Computed values

Formula & Symmetry & Case & experiment & Functional & Calculated lowest direct bandgap [eV] \\
\hline
ordered Sc$_{0.5}$Al$_{0.5}$N & P4/mmm & - & - & r2SCAN & 1.110 \\
MgTaNbO$_{6}$ & P-42$_{1}$m & - & - & HSE06 & 3.877 \\
SnOS(001) slab & P2$_{1}$3 & 5.7 Å film & - & HSEsol & 1.415 \\
wurtzite BP & P63mc & (10-10) surface, 5.5 Å film & BP (F-43m): smallest direct gap = 4.25 eV (film, photo- and electroreflectance) & HSE06@PBE & 2.511 \\
calcium dichloride (CaCl$_{2}$) & - & (001) surface slab, about 10 Å thick, with Sr for the outermost Ca & - & HSE06@PBE & 5.973 \\
matlockite-type BaFCl(100) slab & - & 4.4 Å film & - & HSE06@PBE & 6.942 \\
SnPbSTe(010) slab & Cm & 8.8 Å film & - & HSE06 & 1.629 \\
KCu$_{3}$S$_{2}$ & C2/m & - & band gap = 1.46 eV (powder, UV-vis absorption) & BLYP & 0.759 \\
ordered Na$_{0.5}$Li$_{0.5}$AlO$_{2}$(010) slab & C2/m & 7.1 Å film & - & WC & 3.183 \\
indium monophosphide (InP) & - & (110) face, 4.2 Å film & bulk InP (sphalerite, F-43m): band gap = 1.35 eV (at Γ) & HSE06@PBE & 2.565 \\
InAl$_{2}$P$_{2}$As & Imm2 & - & - & PBE0@PBE & 2.538 \\
CdPbSSe(11-20) slab & R3m & 8.2 Å film & - & HSE06@PBE & 2.332 \\
1T-stannic sulfide & - & two-dimensional (2D) nanosheet, 4 layers & bulk SnS2 (P-3m1): smallest direct gap = 2.88 eV (optical measurement) & PBE0@PBE & 3.038 \\
AgBiAsI & P3m1 & (11-20) surface, 8.5 Å film & - & PBE0@PBE & 1.812 \\
GeSSe & P3m1 & sheet, 1 layer & - & HSE06+D3(BJ) & 1.438 \\
GaAl$_{2}$N$_{3}$(11-20) slab & P-3m1 & 7.3 Å film & GaAl2N3 (alloy, P63mc): band gap = 4.87 eV (film, optical transmittance and reflectance) & PBEsol+D3 & 0.256 \\
InGaAlAs$_{3}$ & - & (11-20) surface slab, about 8 Å thick (on the ordered crystal's own axes), with Sb for the outermost As & - & r2SCAN+D4 & 1.713 \\
ordered ScTa$_{0.5}$Nb$_{0.5}$O$_{4}$ & Immm & - & - & PBE & 2.392 \\
LiOH & P4/nmm & sheet, 4 layers & - & HSE06@PBE & 5.509 \\
SrZn2As2 & P-3m1 & (11-20) surface, 8.5 Å film & - & PBE & 0.781 \\
ordered Rb$_{0.5}$Li$_{0.5}$F(001) slab & C2/c & 3.9 Å film & - & PBE & 5.007 \\
ordered AlAs$_{0.5}$Sb$_{0.5}$(11-20) slab & P3m1 & 10.4 Å film & - & PBEsol & 1.279 \\
Cd$_{5}$HgSe$_{3}$Te$_{3}$(010) slab & Cm & 6.7 Å film & - & r2SCAN & 1.613 \\
α-quartz GeO2 & P3121 & (0001) surface, 5.6 Å film & bulk GeO2 (hexagonal, quartz type, P3121): band gap = 6.6 eV & HSE06 & 3.713 \\